r²SCAN predicts that Hf2NiSbTi4 (No. 6) (+1.6% biaxial strain in the (100) plane, other dimensions held) has a density of states within about 0.2 eV of the Fermi level of 0.953 states/eV per atom, an energy relative to the unstrained cell of 8.165 meV/atom and a mean in-plane stress, positive in tension of 4.390 GPa.
r²SCAN predicts that Fe3Ir13 (No. 38) has a magnetic moment of 0.63 μB/atom.
GGA-PBEsol predicts that Fe2MnNi2Pt (No. 12) has a lattice constant a of 8.155 Å, a lattice constant b of 3.615 Å, a lattice constant c of 5.122 Å, a density of 11.10 g/cm³, a mean distance to the nearest neighbour of 2.523 Å and a β of the conventional cell of 108.2 °.
HSE06+D3 predicts that C18H8N4O2 (C2/m) (at 2 GPa) has a longest distance from C to its first shell of neighbours of 1.475 Å and a change in volume of -9.129 %.
RPA@r2SCAN gives Ge3SiVW (No. 5) a formation energy of -0.04 eV/atom.
r²SCAN gives Al3CuP2Se2 (No. 115) a bulk modulus of 81 GPa.
PBEsol+DMFT gives cubic BaNbO3 (+2% biaxial strain in the (110) plane) a largest lasting moment of a d shell in the paramagnet of 0.227 μB, a largest instantaneous moment of a d shell of 1.492 μB and a mass enhancement of the quasiparticles of 1.263.
GGA-PBEsol predicts that aluminium antimonide (No. 205) has a volume of 26.6 Å³/atom. Measurements on AlSb (F-43m) find a volume of 28.86 Å³/atom (diffraction).